Relaxed structures from a DFT study of Gd on Ti's site in BaTiO3 (P4mm)

They can include metastable forms and reference structures, such as a clean host or a free molecule. Learned potentials proposed many of the starting structures, and made any amorphous part.

A periodic cell (Ba12GdO36Ti11, charge -1), relaxed in r2SCAN with forces of up to 0.22 eV/Å left:
60
Lattice="-3.972 -7.944 -4.1134 3.972 -7.944 4.1134 -7.944 3.972 4.1134" pbc="T T T"
Ti -6.014 -5.96 -2.165
O -1.981 -11.952 -1.988
O -1.979 -8.143 -1.971
O -5.989 -7.946 -2.005
O -7.982 -5.941 -1.994
O -4.171 -5.948 -1.978
Ba -4.007 -7.97 0.002
Ba -7.94 -3.981 -0.048
Ba -3.983 -3.948 0
O -2.018 -13.893 0.094
O -1.973 -9.956 0.113
O -5.946 -9.92 0.061
O -9.936 -5.993 0.082
O -5.986 -5.94 0.117
O -5.923 -1.989 0.083
O -1.979 -1.955 0.133
O -1.986 -5.96 0.204
Ti -9.939 -6.007 1.947
Ti -5.913 -1.985 1.946
Ti -5.972 -9.933 2.009
Ti -2.002 -9.938 1.959
Ti -5.971 -5.954 1.959
Ti -1.995 -5.958 2.037
Gd -9.94 -1.989 2.039
Ti -1.987 -1.977 1.998
O -5.953 -11.927 2.068
O -2.018 -11.894 2.117
O 2.001 -11.719 2.145
O -7.953 -9.926 2.071
O -3.949 -9.914 2.067
O 0.002 -9.889 2.088
O -5.949 -7.926 2.078
O -1.989 -7.944 2.129
O 1.996 -7.906 2.127
O -7.929 -5.999 2.103
O -3.97 -5.969 2.124
O 0.002 -5.96 2.112
O -5.921 -3.98 2.098
O -1.988 -3.979 2.125
O -7.751 -1.987 2.126
O -3.94 -1.998 2.109
O 0.002 -2.028 2.092
O -5.925 0.013 2.092
O -5.956 -9.927 3.943
Ba -7.97 -7.934 4.071
Ba -3.961 -7.931 4.063
Ba 0.002 -7.943 4.089
Ba -7.935 -3.983 4.104
Ba -3.959 -3.952 4.085
Ba -0.022 -3.961 4.098
Ba -7.945 0.017 4.108
Ba -3.954 -0.015 4.081
O -1.988 -5.968 4.205
O -5.96 -5.923 4.206
O -5.944 -1.979 4.225
Ti -2.001 -5.962 6.075
Ti -5.975 -5.909 6.066
Ti -5.968 -1.985 6.071
O -3.952 -5.916 6.21
Ba -3.999 -3.979 8.189

A periodic cell (Ba12GdO36Ti11, charge +1), relaxed in r2SCAN with forces of up to 0.15 eV/Å left:
60
Lattice="-3.972 -7.944 -4.1134 3.972 -7.944 4.1134 -7.944 3.972 4.1134" pbc="T T T"
Ti -6.166 -5.944 -2.079
O -1.987 -11.923 -2.001
O -3.958 -9.981 -2.005
O -2.087 -8.034 -1.97
O -3.408 -7.331 -2.029
O -7.957 -5.896 -2.016
O -5.961 -7.891 -1.935
Ba -3.997 -11.882 -0.001
Ba -0.032 -7.919 -0.017
Ba -7.951 -3.943 -0.034
Ba -0.025 -3.908 0.001
O -1.973 -9.96 0.143
O -5.946 -9.92 0.084
O -9.96 -5.985 0.068
O -5.907 -5.919 0.058
Ba -3.958 -3.861 0.085
O -5.906 -1.965 0.089
O -1.888 -13.893 0.21
Ba -4.027 -8.027 0.239
O -2.021 -5.922 0.2
O -1.982 -1.912 0.173
Ti -9.974 -6.079 1.919
Ti -5.898 -1.935 1.939
Ti -6.043 -9.95 2.026
Ti -1.993 -9.908 1.989
Ti -5.951 -5.9 1.955
Ti -1.989 -5.896 2.039
Ti -1.95 -1.893 2.029
Gd -9.855 -1.813 2.023
O -3.906 -9.995 2.122
O 0.005 -9.812 2.086
O -6.007 -7.879 2.08
O -1.994 -7.943 2.137
O 1.966 -7.868 2.071
O -8.019 -5.865 2.062
O -4 -5.941 2.134
O 0.012 -5.931 2.125
O -5.928 -3.96 2.086
O -1.981 -3.979 2.137
O -7.756 -1.985 2.102
O -3.934 -1.963 2.123
O -5.915 0.037 2.084
O -1.8 -11.987 2.161
O 1.872 -11.647 2.157
O -5.99 -9.891 3.946
Ba -7.986 -7.882 4.014
Ba -3.972 -7.91 4.029
Ba 0.003 -7.912 4.085
Ba -3.972 -3.924 4.055
Ba -3.964 0 4.105
O -1.99 -5.956 4.197
O -6.005 -5.89 4.157
O -5.973 -1.942 4.209
Ti -6.059 -5.856 5.996
Ti -5.999 -1.982 6.025
O -3.973 -5.96 6.138
Ti -2.098 -5.959 6.05
O -2.002 -3.986 6.176
O -3.995 -1.965 6.152
Ba -4.036 -4.017 8.01

A periodic cell (Ba26GdO78Ti25, charge -1), relaxed in r2SCAN with forces of up to 0.10 eV/Å left:
130
Lattice="11.9159 3.972 0 0 11.9159 -4.1134 3.972 0 12.3402" pbc="T T T"
O 5.991 13.897 -4.036
Ti 1.982 9.875 -2.189
Ti 5.951 9.934 -2.17
Ti 9.915 9.934 -2.164
Ti 9.932 13.904 -2.172
O 1.986 7.905 -2.009
O 5.966 7.932 -2.017
O 3.996 9.887 -2.03
O 7.95 9.909 -2.016
O 11.91 9.919 -2.016
O 1.985 11.714 -1.98
O 5.997 11.887 -2.025
O 9.92 11.9 -2.016
O 7.98 13.885 -1.999
O 11.898 13.859 -2.027
O 1.983 1.982 -0.178
Ba 3.983 3.985 -0.062
Ba 11.895 7.961 -0.061
Ba 7.936 3.971 -0.05
Ba 3.975 7.949 -0.04
Ba 7.926 7.953 -0.042
Ba 4.002 11.895 -0.004
Ba 7.942 11.918 -0.026
Ba 11.903 11.919 -0.039
O 1.981 5.989 0.082
O 5.953 5.963 0.094
O 9.889 5.961 0.07
O 1.986 9.907 0.126
O 5.955 9.932 0.105
O 9.92 9.935 0.099
O 9.934 13.905 0.112
Ti 6.01 1.986 1.933
Ti 1.978 6.011 1.93
Ti 5.944 5.958 1.945
Ti 9.868 5.957 1.925
Ti 9.922 9.926 1.946
Gd 1.982 1.986 2.026
Ti 1.982 9.935 1.958
Ti 5.958 9.923 1.96
Ti 9.92 13.892 1.961
O 4.17 1.979 2.137
O 5.99 3.991 2.087
O 9.89 3.956 2.085
O 1.984 4.174 2.143
O 3.987 6.004 2.093
O 7.904 5.977 2.113
O 11.709 5.967 2.134
O 1.984 7.987 2.132
O 5.961 7.961 2.096
O 9.885 7.974 2.089
O 3.976 9.943 2.103
O 7.935 9.951 2.102
O 11.889 9.975 2.091
O 5.954 11.914 2.105
O 9.916 11.93 2.104
O 11.912 13.914 2.103
Ba 11.883 3.947 4.105
Ba 4 3.994 4.112
Ba 7.934 3.968 4.091
Ba 7.929 7.945 4.081
Ba 3.97 7.952 4.084
Ba 11.881 7.97 4.106
Ba 3.98 11.918 4.088
Ba 7.933 11.921 4.078
Ba 11.91 11.924 4.082
O 5.947 5.959 4.226
O 9.892 5.959 4.243
O 5.956 9.914 4.211
O 9.926 9.931 4.223
O 13.897 9.959 4.245
O 9.945 13.9 4.211
O 13.903 13.906 4.229
O 1.977 1.988 4.317
O 5.987 1.985 4.256
Ti 5.956 1.981 6.108
Ti 5.955 5.962 6.075
Ti 9.918 5.951 6.074
Ti 13.895 5.957 6.144
Ti 5.948 9.927 6.063
Ti 9.922 9.928 6.069
Ti 13.896 9.929 6.072
Ti 9.921 13.9 6.059
Ti 13.889 13.898 6.067
O 3.969 1.99 6.234
O 7.956 1.993 6.226
O 5.954 3.982 6.217
O 9.925 3.975 6.221
O 13.897 3.975 6.243
O 3.969 5.958 6.219
O 7.935 5.96 6.227
O 11.901 5.961 6.234
O 5.955 7.937 6.206
O 9.925 7.949 6.219
O 13.895 7.955 6.239
O 3.972 9.928 6.215
O 7.946 9.928 6.214
O 11.91 9.931 6.216
O 5.957 11.886 6.174
O 9.93 11.912 6.216
O 13.901 11.921 6.229
O 11.925 13.9 6.207
Ba 3.979 3.967 8.2
Ba 7.932 3.961 8.193
Ba 11.905 3.967 8.201
Ba 3.962 7.93 8.187
Ba 7.944 7.932 8.185
Ba 11.906 7.946 8.201
Ba 3.955 11.899 8.166
Ba 7.956 11.9 8.166
Ba 11.922 11.909 8.188
O 5.96 1.984 8.294
O 5.953 5.968 8.319
O 9.92 5.956 8.331
O 13.88 5.959 8.324
O 5.957 9.894 8.298
O 9.932 9.926 8.322
O 13.896 9.927 8.333
O 13.9 13.899 8.321
Ti 5.95 1.981 10.223
Ti 5.952 5.949 10.169
Ti 9.927 5.965 10.175
Ti 13.894 5.959 10.182
O 3.942 1.982 10.285
O 7.973 1.98 10.288
O 5.957 3.989 10.289
O 9.929 3.969 10.327
O 13.9 3.972 10.332
O 7.947 5.949 10.324
O 11.907 5.951 10.316
O 13.898 7.938 10.33

A periodic cell (Ba26GdO78Ti25, charge +1), relaxed in r2SCAN with forces of up to 0.12 eV/Å left:
130
Lattice="11.9159 3.972 0 0 11.9159 -4.1134 3.972 0 12.3402" pbc="T T T"
O 1.983 11.529 -2.658
Ti 9.887 9.943 -2.154
Ti 5.918 9.945 -2.128
Ti 9.906 13.911 -2.13
O 1.978 7.931 -2.011
O 5.955 7.928 -1.991
O 7.952 9.908 -2
O 11.913 9.924 -1.989
O 6.005 11.885 -1.999
O 9.923 11.9 -1.992
O 7.98 13.878 -1.975
O 3.983 9.892 -1.9
O 11.914 13.859 -1.889
Ti 1.937 9.725 -1.764
O 1.984 2.014 -0.203
Ba 3.985 3.977 -0.055
Ba 11.875 7.946 -0.053
Ba 7.921 3.972 -0.042
Ba 4.011 7.9 0.039
Ba 7.925 7.943 -0.032
Ba 7.936 11.914 -0.004
O 6.009 1.996 0.102
O 5.95 5.946 0.121
O 1.972 5.978 0.1
O 9.866 5.961 0.092
O 5.969 9.922 0.125
O 9.909 9.915 0.131
O 1.976 9.995 0.085
Ba 4.06 11.912 0.07
Ba 11.834 11.861 0.054
O 9.909 13.899 0.151
Ti 1.972 5.968 1.948
Ti 9.858 5.95 1.947
Gd 1.975 1.94 1.998
Ti 6.003 1.985 1.96
Ti 5.948 5.938 1.968
Ti 5.97 9.912 1.967
Ti 9.905 9.899 1.976
Ti 9.886 13.887 2
O 4.153 1.916 2.146
O 9.873 3.941 2.109
O 5.97 3.977 2.12
O 1.976 4.093 2.111
O 11.711 5.894 2.147
O 3.968 5.972 2.117
O 7.891 5.957 2.14
O 5.949 7.949 2.11
O 9.889 7.947 2.113
O 1.974 7.986 2.101
Ti 1.969 9.936 2.112
O 3.952 9.935 2.102
O 7.932 9.934 2.127
O 11.891 9.942 2.118
O 5.944 11.911 2.113
O 9.912 11.917 2.126
O 11.926 13.908 2.113
Ba 3.994 3.978 4.12
Ba 7.914 3.971 4.122
Ba 3.96 7.92 4.096
Ba 7.933 7.925 4.1
Ba 11.881 7.945 4.113
Ba 3.959 11.944 4.084
Ba 7.942 11.936 4.082
Ba 11.889 11.901 4.099
Ba 11.796 3.967 4.194
O 5.943 9.909 4.161
O 9.909 9.913 4.237
O 13.89 9.948 4.244
O 9.954 13.908 4.205
O 13.905 13.892 4.183
O 1.967 1.881 4.286
O 5.984 1.995 4.283
O 5.938 5.99 4.274
O 9.873 5.968 4.275
Ti 5.943 9.953 5.952
Ti 9.909 13.919 6.049
Ti 5.95 1.991 6.15
Ti 5.943 5.962 6.119
Ti 9.89 5.97 6.111
Ti 13.877 5.958 6.137
Ti 9.925 9.927 6.075
Ti 13.893 9.926 6.075
O 5.949 11.9 6.144
Ti 13.866 13.894 6.071
O 3.952 1.992 6.234
O 5.943 4.005 6.238
O 9.915 3.982 6.238
O 3.954 5.977 6.24
O 11.892 5.969 6.241
O 13.889 7.942 6.208
O 9.905 7.962 6.244
O 11.899 9.927 6.226
O 3.989 9.951 6.231
O 7.902 9.95 6.242
O 9.955 11.917 6.199
O 13.899 11.932 6.22
O 11.95 13.903 6.204
O 7.949 1.996 6.254
O 13.884 3.96 6.267
O 7.917 5.988 6.264
O 5.942 8.018 6.308
Ba 8.063 11.957 8.112
Ba 3.955 3.97 8.202
Ba 7.92 3.97 8.214
Ba 11.88 3.989 8.22
Ba 3.937 7.951 8.222
Ba 7.933 7.967 8.236
Ba 11.888 7.965 8.211
Ba 11.917 11.911 8.204
O 5.954 1.995 8.273
O 5.936 5.985 8.341
O 9.894 5.98 8.342
O 13.864 5.968 8.309
O 13.897 9.942 8.34
O 13.909 13.897 8.349
O 9.901 9.93 8.357
O 5.955 10.408 8.68
Ti 5.914 1.951 10.225
Ti 5.924 5.872 10.187
Ti 9.9 5.98 10.185
Ti 13.85 5.981 10.16
O 3.941 1.983 10.268
O 7.992 1.988 10.277
O 5.95 3.994 10.278
O 9.933 3.972 10.327
O 13.876 3.969 10.296
O 7.93 5.957 10.347
O 11.901 5.961 10.315
O 13.897 7.934 10.327
Ba 15.75 4.002 12.225

A periodic cell (Ba12GdO36Ti11, charge +1), relaxed in HSE06 with forces of up to 0.22 eV/Å left:
60
Lattice="-3.972 -7.944 -4.1134 3.972 -7.944 4.1134 -7.944 3.972 4.1134" pbc="T T T"
Ti -6.009 -5.953 -2.186
O -1.958 -11.916 -2.016
O -4.177 -6.029 -1.969
O -8.013 -5.935 -1.967
O -3.936 -9.991 -1.886
Ti -2.096 -10.134 -1.77
Ba -7.842 -3.931 -0.148
Ba 0.011 -11.939 0.013
Ba -3.993 -3.967 -0.009
Ba -0.017 -3.951 0
O -2.035 -13.888 0.116
O -5.976 -9.915 0.068
O -1.939 -9.863 0.055
Ba -4.122 -7.953 0.081
O -6.019 -5.931 0.142
O -5.895 -1.967 0.075
O -1.952 -6.06 0.167
O -1.95 -1.988 0.19
O -9.894 -5.445 0.495
O -9.903 -4.371 1.467
Ti -5.931 -1.992 1.944
Ti -6.109 -9.948 2.014
O -3.836 -9.911 2.048
Ti -6.064 -5.953 1.956
Ti -2.063 -5.935 1.988
Gd -9.933 -2.056 2.003
Ti -2.046 -1.946 2.023
O -1.959 -11.882 2.073
O 2.031 -11.797 2.117
O -7.942 -9.91 2.082
Ti -2.027 -9.884 2.053
O 0.088 -9.91 2.092
O -1.928 -7.982 2.137
O -5.942 -7.915 2.056
O 2.005 -7.902 2.1
O -3.91 -5.994 2.104
O 0.056 -5.95 2.106
O -5.889 -3.963 2.097
O -1.974 -4.032 2.104
O -7.736 -2.028 2.126
O -3.933 -2.001 2.122
O -2.036 -0.02 2.111
O -7.882 -5.986 2.225
O -5.925 0.045 2.159
O -5.923 -9.907 3.902
Ba -4.003 -7.936 4.035
Ba 3.846 -7.941 4.015
Ba 0.014 -7.957 4.084
Ba -3.987 -3.959 4.058
Ba -3.98 0.01 4.092
O -1.988 -6.001 4.165
O -5.905 -5.94 4.247
Ba -7.866 -3.999 4.159
Ba -0.085 -3.995 4.157
O -5.943 -1.975 4.247
Ti -2.017 -5.957 5.941
Ti -5.982 -5.974 6.055
O -1.986 -3.982 6.129
Ti -6.048 -2.048 6.051
O -3.894 -5.938 6.278

A periodic cell (Ba12GdO36Ti11, charge -1), relaxed in HSE06 with forces of up to 0.16 eV/Å left:
60
Lattice="-3.972 -7.944 -4.1134 3.972 -7.944 4.1134 -7.944 3.972 4.1134" pbc="T T T"
Ti -6.007 -5.964 -2.187
O -1.978 -11.95 -1.975
O -1.974 -8.153 -1.954
O -5.995 -7.951 -1.998
O -7.976 -5.939 -1.991
O -4.183 -5.949 -1.962
Ba -7.945 -3.984 -0.083
Ba -4.027 -7.987 -0.003
Ba -4 -3.936 -0.011
O -2.017 -13.896 0.115
O -1.966 -9.957 0.139
O -5.949 -9.919 0.099
O -9.933 -5.993 0.109
O -5.99 -5.937 0.142
O -5.921 -1.988 0.107
O -1.985 -5.957 0.211
O -1.979 -1.955 0.165
Ti -2.006 -9.94 1.939
Ti -9.946 -5.998 1.929
Ti -5.979 -5.953 1.939
Ti -5.924 -1.984 1.927
Ti -5.986 -9.937 2.012
Ti -2 -5.958 2.01
Gd -9.942 -1.988 2.02
Ti -1.993 -1.979 1.983
O -5.945 -11.93 2.065
O -2.019 -11.887 2.12
O -7.952 -9.927 2.079
O -3.938 -9.91 2.066
O 0.007 -9.883 2.093
O -5.942 -7.92 2.074
O -1.992 -7.939 2.13
O 2 -7.906 2.141
O -7.921 -5.999 2.115
O -3.963 -5.971 2.125
O 0.003 -5.96 2.116
O -5.916 -3.982 2.096
O -1.994 -3.982 2.129
O -7.741 -1.986 2.146
O -3.939 -2.001 2.122
O 0 -2.031 2.102
O -5.918 0.017 2.089
O 2.009 -11.707 2.165
O -5.951 -9.93 3.937
Ba -7.962 -7.932 4.037
Ba -3.969 -7.93 4.03
Ba -0.003 -7.944 4.069
Ba -7.917 -3.999 4.102
Ba -3.964 -3.953 4.077
Ba -0.03 -3.957 4.08
Ba -7.922 0.037 4.106
Ba -3.965 -0.014 4.076
O -1.987 -5.972 4.224
O -5.957 -5.919 4.227
O -5.947 -1.98 4.256
Ti -2.004 -5.966 6.049
Ti -5.982 -5.917 6.042
Ti -5.976 -1.984 6.054
O -3.939 -5.914 6.218
Ba -3.993 -3.987 8.156

A periodic cell (Ba12GdO36Ti11, net moment 1 μB), relaxed in HSE06 with forces of up to 0.12 eV/Å left:
60
Lattice="-3.972 -7.944 -4.1134 3.972 -7.944 4.1134 -7.944 3.972 4.1134" pbc="T T T"
Ti -6.016 -5.966 -2.183
O -1.955 -11.931 -1.971
O -3.957 -9.932 -2.01
O -4.179 -5.983 -1.985
O -7.987 -5.931 -1.985
Ba -7.939 -3.986 -0.099
Ba -0.029 -11.92 -0.017
Ba -4.027 -7.994 0.007
Ba -3.984 -3.926 -0.046
O -2.027 -13.892 0.117
O -1.983 -9.95 0.144
O -5.953 -9.903 0.091
O -9.964 -6.011 0.099
O -5.96 -5.914 0.123
O -5.926 -1.99 0.106
O -1.987 -5.963 0.212
O -1.983 -1.963 0.169
Ti -2.022 -9.932 1.937
Ti -10.059 -6.042 1.916
Ti -5.838 -5.918 1.92
Ti -5.939 -1.977 1.917
Ti -6.009 -9.997 2.012
Ti -1.943 -5.954 2.009
Gd -9.938 -2.023 2.02
Ti -2.048 -1.975 1.986
O -5.955 -11.903 2.062
O -2.016 -11.88 2.112
O 2.005 -11.725 2.139
O -7.953 -9.931 2.081
O -3.955 -9.875 2.067
O 0.013 -9.882 2.089
O -1.985 -7.925 2.135
O 2 -7.893 2.139
O -6.05 -7.827 2.08
O -7.92 -6.012 2.117
O -3.968 -5.963 2.117
O 0.002 -5.946 2.116
O -9.716 -4.234 2.142
O -5.949 -3.985 2.104
O -1.978 -3.979 2.133
O -7.738 -1.958 2.148
O -3.943 -2.015 2.12
O -5.912 0.014 2.079
O -2.036 -0.012 2.111
O -5.954 -9.915 3.928
Ba -3.979 -7.933 4.039
Ba -0.003 -7.941 4.07
Ba -7.906 -3.98 4.147
Ba -3.957 -3.955 4.086
Ba -0.035 -3.964 4.106
Ba -7.952 0.02 4.078
Ba -3.957 -0.012 4.062
O -1.992 -5.968 4.226
O -5.948 -5.902 4.236
O -5.941 -1.97 4.268
Ti -2.018 -6 6.05
Ti -5.987 -5.925 6.04
Ti -5.955 -1.988 6.062
O -3.935 -5.916 6.219
Ba -4.027 -3.991 8.147

A periodic cell (Ba12GdO36Ti11, charge +1), relaxed in DD-RSH-CAM with forces of up to 0.17 eV/Å left:
60
Lattice="-3.972 -7.944 -4.1134 3.972 -7.944 4.1134 -7.944 3.972 4.1134" pbc="T T T"
Ti -6.009 -5.961 -2.181
O -1.964 -11.92 -2.011
O -4.186 -6.021 -1.972
O -8.021 -5.935 -1.977
O -3.933 -9.996 -1.876
Ti -2.098 -10.14 -1.764
Ba -7.852 -3.937 -0.152
Ba -3.986 -3.965 -0.011
Ba -0.023 -3.948 -0.002
O -2.038 -13.894 0.127
O -5.981 -9.912 0.069
O -1.94 -9.876 0.061
Ba -4.127 -7.956 0.085
O -5.892 -1.974 0.073
O -1.95 -6.05 0.176
O -6.023 -5.934 0.158
O -1.944 -1.983 0.213
O -9.898 -5.425 0.535
O -9.904 -4.37 1.515
Ti -5.928 -1.997 1.93
Ti -6.112 -9.952 2.011
O -3.828 -9.916 2.049
Ti -2.024 -9.89 2.044
Ti -6.064 -5.959 1.962
Ti -2.057 -5.939 1.991
Gd -9.93 -2.035 2.004
Ti -2.047 -1.955 2.034
O -1.963 -11.883 2.073
O 2.033 -11.776 2.11
O -7.943 -9.916 2.083
O 0.091 -9.906 2.083
O -1.93 -7.983 2.125
O -5.942 -7.92 2.056
O 2.005 -7.904 2.1
O -3.909 -5.991 2.099
O 0.059 -5.956 2.106
O -5.892 -3.96 2.089
O -1.976 -4.031 2.107
O -7.725 -2.019 2.115
O -3.934 -1.999 2.118
O -2.038 -0.019 2.114
O -5.923 0.051 2.144
O -7.877 -5.992 2.231
O -5.931 -9.919 3.891
Ba -3.998 -7.941 4.019
Ba 3.854 -7.946 4.018
Ba -7.931 -7.962 4.115
Ba 0.011 -7.968 4.077
Ba -3.984 -3.952 4.052
Ba -3.979 0.006 4.093
O -1.987 -6.002 4.154
O -5.9 -5.932 4.25
Ba -7.869 -3.997 4.15
Ba -0.09 -3.99 4.156
O -5.947 -1.974 4.26
Ti -2.017 -5.965 5.921
Ti -5.981 -5.963 6.048
O -1.99 -3.986 6.119
Ti -6.043 -2.044 6.052
O -3.887 -5.933 6.267

A periodic cell (Ba12GdO36Ti11, charge -1), relaxed in DD-RSH-CAM:
60
Lattice="-3.972 -7.944 -4.1134 3.972 -7.944 4.1134 -7.944 3.972 4.1134" pbc="T T T"
Ti -6.014 -5.965 -2.188
O -1.981 -11.952 -1.979
O -1.977 -8.162 -1.963
O -5.994 -7.952 -1.999
O -4.195 -5.951 -1.967
O -7.981 -5.94 -1.991
Ba -7.939 -3.988 -0.085
Ba -4.025 -7.987 0.001
Ba -3.998 -3.94 -0.011
O -2.021 -13.899 0.124
O -1.968 -9.956 0.149
O -5.946 -9.919 0.101
O -9.936 -5.997 0.119
O -5.913 -1.988 0.114
O -1.984 -5.956 0.222
O -5.988 -5.94 0.152
O -1.98 -1.956 0.176
Ti -2.008 -9.941 1.939
Ti -9.946 -6.001 1.929
Ti -5.98 -5.953 1.939
Ti -5.918 -1.984 1.924
Ti -5.988 -9.937 2.007
Ti -2.002 -5.958 2.009
Gd -9.94 -1.987 2.02
Ti -1.993 -1.979 1.98
O -5.945 -11.931 2.064
O -2.019 -11.886 2.119
O -7.951 -9.928 2.078
O -3.934 -9.911 2.07
O 0.008 -9.88 2.091
O -5.942 -7.918 2.075
O -1.989 -7.938 2.132
O 1.996 -7.903 2.134
O -7.917 -6 2.115
O -3.961 -5.969 2.128
O 0.004 -5.959 2.116
O -5.912 -3.982 2.097
O -1.99 -3.982 2.13
O -7.727 -1.986 2.141
O -3.935 -2.001 2.122
O 0.003 -2.032 2.1
O -5.915 0.018 2.088
O 2.004 -11.694 2.156
O -5.951 -9.932 3.924
Ba -7.969 -7.933 4.032
Ba -3.968 -7.929 4.03
Ba -0.002 -7.943 4.069
Ba -7.927 -3.995 4.094
Ba -3.959 -3.951 4.077
Ba -0.027 -3.957 4.083
Ba -7.93 0.034 4.097
Ba -3.961 -0.014 4.076
O -1.986 -5.971 4.228
O -5.96 -5.913 4.233
O -5.946 -1.981 4.269
Ti -2.006 -5.967 6.044
Ti -5.984 -5.912 6.037
Ti -5.977 -1.982 6.058
O -3.938 -5.912 6.215
Ba -3.999 -3.989 8.148

A periodic cell (Ba12GdO36Ti11, net moment 1 μB), relaxed in DD-RSH-CAM with forces of up to 0.25 eV/Å left:
60
Lattice="-3.972 -7.944 -4.1134 3.972 -7.944 4.1134 -7.944 3.972 4.1134" pbc="T T T"
Ti -2.136 -10.014 -2.2
Ti -6.017 -5.968 -2.181
O -1.958 -11.929 -1.972
O -3.971 -9.945 -2.013
O -4.19 -5.976 -1.991
O -7.986 -5.933 -1.986
Ba -7.938 -3.997 -0.103
Ba -3.982 -3.923 -0.053
Ba -0.03 -11.912 -0.02
Ba -4.027 -7.998 -0.002
O -2.032 -13.891 0.127
O -5.955 -9.902 0.104
O -5.951 -5.918 0.137
O -5.92 -1.993 0.112
O -1.988 -9.949 0.151
O -1.981 -5.963 0.225
O -1.984 -1.962 0.185
Ti -2.019 -9.934 1.934
Ti -5.818 -5.93 1.926
Ti -5.938 -1.985 1.913
Ti -6.011 -9.99 2.017
Ti -1.938 -5.95 2.011
Gd -9.933 -2.027 2.024
Ti -2.053 -1.977 1.99
O -5.957 -11.897 2.055
O -2.017 -11.88 2.11
O 2.006 -11.708 2.133
O -7.952 -9.928 2.083
O -3.946 -9.886 2.066
O 0.018 -9.876 2.088
O -1.983 -7.923 2.132
O 1.999 -7.888 2.137
O -6.028 -7.823 2.079
O -7.928 -6.008 2.116
O -3.961 -5.958 2.116
O 0.002 -5.949 2.113
O -9.742 -4.25 2.139
O -5.943 -3.992 2.099
O -1.983 -3.979 2.136
O -7.726 -1.965 2.143
O -3.944 -2.009 2.123
O -5.913 0.015 2.072
O -2.043 -0.013 2.112
O -5.95 -9.915 3.919
Ba -3.976 -7.939 4.034
Ba -0.003 -7.941 4.065
Ba -7.904 -3.987 4.143
Ba -0.034 -3.967 4.104
Ba -3.961 -3.948 4.087
Ba -7.953 0.015 4.067
Ba -3.964 -0.005 4.067
O -1.992 -5.967 4.233
O -5.942 -5.897 4.237
O -6.008 1.928 4.218
O -5.943 -1.97 4.28
Ti -2.01 -5.999 6.05
Ti -5.986 -5.918 6.032
Ti -5.951 -1.982 6.065
O -3.929 -5.914 6.211
Ba -4.028 -3.986 8.143

A periodic cell (Ba12GdO36Ti11, charge +1), relaxed in r2SCAN with forces of up to 0.11 eV/Å left:
60
Lattice="-3.972 -7.944 -4.1134 3.972 -7.944 4.1134 -7.944 3.972 4.1134" pbc="T T T"
Ti -6.013 -5.942 -2.166
O -1.963 -11.931 -2.027
O -4.16 -6.033 -1.981
O -8.009 -5.941 -1.965
O -3.939 -9.98 -1.911
Ti -2.062 -10.128 -1.776
Ba -7.823 -3.93 -0.11
Ba 0.016 -11.945 0.022
O -5.977 -9.918 0.029
Ba -7.944 -7.926 0.004
Ba -3.98 -3.969 0
Ba -0.017 -3.947 0.007
O -2.039 -13.882 0.089
O -1.954 -9.865 0.064
Ba -4.096 -7.954 0.073
O -6.001 -5.932 0.127
O -5.902 -1.959 0.059
O -1.964 -1.989 0.137
O -1.959 -6.058 0.157
O -9.901 -5.476 0.448
O -9.913 -4.362 1.452
Ti -6.055 -9.948 2.019
O -3.885 -9.92 2.048
Ti -6.033 -5.963 1.983
Ti -2.044 -5.937 2.005
Gd -9.93 -2.066 2.011
Ti -5.918 -1.994 1.994
Ti -2.022 -1.951 2.036
O -1.964 -11.896 2.066
O 2.017 -11.817 2.107
O -7.949 -9.916 2.069
Ti -2.014 -9.882 2.097
O 0.051 -9.918 2.09
O -1.944 -7.973 2.13
O -5.94 -7.919 2.059
O 1.987 -7.912 2.083
O -3.931 -5.983 2.109
O 0.04 -5.948 2.098
O -5.897 -3.958 2.103
O -1.974 -4.016 2.096
O -7.754 -2.025 2.114
O -3.936 -1.994 2.108
O -2.029 -0.016 2.101
O -7.904 -5.985 2.212
O -5.932 0.054 2.174
O -5.934 -9.912 3.918
Ba 3.838 -7.925 4.023
Ba 0.016 -7.958 4.105
Ba -3.999 -7.941 4.076
Ba -3.982 -3.96 4.078
O -1.985 -5.997 4.158
O -5.916 -5.948 4.231
Ba -7.871 -3.997 4.16
Ba -0.066 -3.987 4.152
O -5.941 -1.975 4.206
Ti -2.013 -5.95 5.961
Ti -5.983 -5.971 6.084
O -1.984 -3.982 6.141
Ti -6.025 -2.038 6.063
O -3.914 -5.935 6.261
